W2As2IBr (Pm) | r2SCAN+D3(BJ) | formation energy: 0.08 eV atom⁻¹
zinc-blende aluminum nitride | r2SCAN | atomic volume: 10.4 Å^3/atom; vs measured: AlN (P63mc): volume = 10.43 Å³/atom (diffraction)
MnFe2Ni9 (P-3m1), (0001)-oriented surface, film thickness 6.1 Å | PBEsol | net magnetic moment μ: 1.25 μB per atom
NaCl-type magnesium telluride, (001)-oriented surface, film thickness 17.9 Å | PBE+D3 (remark: doubtful: it includes the strain energy of another functional's geometry) | E_surf: 0.44 J/m^2
tantalum diselenide (P6_3/mmc), nanosheet, 3-layer | LDA | work function Φ: 5.51 eV; vs measured: TaSe2 (P63/mmc): work function = 5.5 eV (film, 4 layers, in-situ ultraviolet photoemission)
BaSrF2I2 (P2_1/m) | PBEsol | me*: 0.35 mₑ
Ga2AlAsSb2 (I-4m2), (100) surface, 10.7 Å film | PBEsol | average nearest-neighbour interatomic distance: 2.730 Å | vertical distance between the film's topmost and bottommost nuclei: 9.095 Å | shortest interatomic distance d_min: 2.609 Å
beta-Si3N4 (P63/m), neutral O interstitial, 28-atom cell | PBEsol | maximum atomic displacement in the host lattice: 0.306 Å
L12 NbIr3, (111)-oriented surface, film thickness 9.1 Å | RPBE (remark: doubtful: it includes the strain energy of another functional's geometry) | E_surf: 2.34 J/m^2
SnGe2SeTe2 (P3m1) | MACE-MPA-0 (machine-learned potential) | bulk modulus: 30 GPa
alpha-cristobalite silica (P4_12_12), (100)-oriented surface, film thickness 12.7 Å | HSE06 | EA: 4.51 eV; vs measured: SiO2 (amorphous): electron affinity = 0.9 eV (300 K, approximate)
SnMoS4 (P-6m2), neutral Sn interstitial, periodic cell with 24 atoms | LDA | largest single-site spin moment (m_max): 0.000 μ_B
W2S3Te (Pmn21), sheet, 1 layer | PBE+D3(BJ) | cleavage energy: 0.59 J/m^2
HfSnO4 (P21/m), (010) surface, 5.2 Å film | HSE06@PBE | EA: 3.76 eV
Sc2GaN3 (P-3m1), (10-10)-oriented surface, film thickness 8.1 Å | PBE | computed lowest direct bandgap: 0.937 eV
Mo2S3Te (Cm) | rev-vdW-DF2 (remark: doubtful: it includes the strain energy of another functional's geometry) | formation energy: -0.84 eV atom⁻¹
Bi2InSbTe6, neutral Te vacancy defect (next to 1 Bi and 2 Sb) in a sheet, 20-atom cell, chemical potentials of the pure elements | PBEsol+D3(BJ) (remark: doubtful: it includes the strain energy of another functional's geometry) | defect formation enthalpy ΔHf: 1.34 eV
Hg4ZnSe5 (R3m) | PET-OMAD-S (machine-learned potential) | formation energy: -0.28 eV atom⁻¹
MgHg2S2Se (P3m1), (11-20)-oriented surface, film thickness 6.3 Å | PBE | ionization potential (IP): 5.60 eV
HgZnSnSe2S2 (C2) | PBEsol | S–neighbour distance averaged over the 3 closest atoms: 2.438 Å | Se–neighbour distance averaged over the 3 closest atoms: 2.551 Å
pyrite-type CdS2, Br dopant on a S site, 1/16 substitution | PBEsol | substitutional energy: 0.44 eV
YScSi2O7 (C2) | PBEsol | Sc–neighbour distance averaged over the 6 closest atoms: 2.114 Å | Y–neighbour distance averaged over the 6 closest atoms: 2.266 Å
FePtNi (P3m1) | EAM (force field) | Hill-averaged shear modulus GH: 47.60 GPa | VRH Young's modulus: 130.6 GPa | single-crystal elastic constant C11: 272.6 GPa | single-crystal elastic constant C12: 147.2 GPa | single-crystal elastic constant C13: 109.0 GPa | single-crystal elastic constant C33: 261.2 GPa
2H ε-gallium selenide, nanosheet, 2-layer | MS2 | EA: 3.73 eV; vs measured: GaSe (phase not stated): electron affinity = 3.35 eV
iron (Fm-3m) | LDA (remark: doubtful) | atomic volume: 9.7 Å^3/atom; vs measured: volume = 11.58 Å³/atom (diffraction)
Ge2BiSb3Te8 (P1), B dopant on a Ge site (site 2 of 2), 1/4 substitution | PET-OMAD-S (machine-learned potential) (remark: doubtful) | substitutional energy: 2.14 eV
ferroelectric LiNbO3 (R3c), (11-20) surface, 10.1 Å film | PBE (remark: doubtful: it includes the strain energy of another functional's geometry) | E_surf: 0.89 J/m^2
hafnium oxide, (100)-cut slab, t ≈ 12 Å, outermost O atoms replaced with S | HSE06@PBE | computed lowest direct bandgap: 2.730 eV
ZrTi3Re8 (P3m1) | PET-OMat-S (machine-learned potential) | formation energy: -0.26 eV atom⁻¹
NbWS2Se2 (Pm), nanosheet, 1-layer | PBEsol | work function Φ: 5.57 eV
Zr2NC (R-3m), (11-20)-oriented surface, film thickness 4.9 Å | PW91 | DOS within ~0.2 eV of EF: 0.419 states/eV per atom
CuAu-type NaBi | PET-OMAD-S (machine-learned potential) | atomic volume: 27.8 Å^3/atom